DFT results

M-yttrium tantalate, (110)-oriented surface, slab thickness = 14.2 Å; r²SCAN+rVV10; calculated band gap 4.5 eV; vs experiment: bulk YTaO4 (C2/c): band gap = 5.0 eV (transmittance)
AuO (I41/a), (110)-oriented surface, slab thickness = 9.6 Å; WC (remark: doubtful: the gap is so narrow that the bands may be crossed or inverted); calculated band gap 0.0 eV
AgCl3Sn (R-3); HSE12; calculated band gap 4.1 eV
GeSe3Sn (P-31m); vdW-DF3-opt2; calculated band gap 0.0 eV
CoNiP4W2 (P-3m1), (11-20)-oriented surface, slab thickness = 8.2 Å; DFT-r2SCAN; calculated band gap 0.0 eV
BaSrMgPd (R3m), (11-20) surface, 4.6 Å film; r²SCAN+SOC; calculated band gap 0.0 eV
CaSn2Te3, film, in (001) orientation,, parent-cubic {110} orientation, with a thickness of about 13 Å; HLE16; calculated band gap 0.7 eV
AlF6K2 (P-3m1); HISS (remark: doubtful: a missing or small moment may come from starting with too little spin, or none); calculated band gap 0.0 eV
As4CaIn2Sr2 (C2/m); LAK; calculated band gap 0.8 eV
AlCaPt2Si (P4/nmm); DFT-r2SCAN; calculated band gap 0.0 eV
Cu2Ga2LaMg (P-3m1), (10-10)-oriented surface, slab thickness = 11.0 Å; DFT-HSE06; calculated band gap 0.0 eV
YB2C (Pbam); HSE12s; calculated band gap 0.0 eV
In3Ir2TiZr2 (Amm2), (010)-oriented surface, slab thickness = 19.3 Å; HISS; calculated band gap 0.0 eV
Br4CsSTa (C2), (100)-oriented surface, slab thickness = 5.6 Å; DFT-r2SCAN; calculated band gap 2.5 eV
AlAsIn2N2 (Imm2), (100)-oriented surface, slab thickness = 3.7 Å; DFT-HSE06; calculated band gap 2.7 eV
CdMg2Se2Te (Cmc21); PBEsol+D3; calculated band gap 1.9 eV
calcium pyrovanadate (C2/m), (110)-oriented surface, slab thickness = 11.2 Å; HISS; calculated band gap 5.8 eV; vs experiment: bulk Ca2V2O7 (P-1): band gap = 2.67 eV (powder, UV-visible absorption edge)
Al3B5N5P3 (Cm), free-standing 2D crystal, 2-layer-thick film; HSEsol (remark: doubtful: the cell may not be fully relaxed); calculated band gap 1.4 eV
B2CHoRh2 (I4/mmm); DFT-r2SCAN (remark: not the ground state); calculated band gap 0.0 eV
Cu2MnNi (I4/mmm), (100)-oriented surface, slab thickness = 5.3 Å; DFT-PBEsol; calculated band gap 0.0 eV
Mo2NbTa3 (P4/mmm), (110)-oriented surface, slab thickness = 4.5 Å; DFT-HSE06; calculated band gap 0.0 eV
F6RuTl (R-3m), (11-20)-oriented surface, slab thickness = 11.5 Å; DFT-PBEsol; calculated band gap 0.6 eV
CuAgCdI4 (C2); r²SCANh; calculated band gap 2.6 eV
tetragonal calcium titanium oxide perovskite; B3PW91; calculated band gap 4.1 eV; vs experiment: CaTiO3 (Pnma): band gap = 3.6 eV (approximate)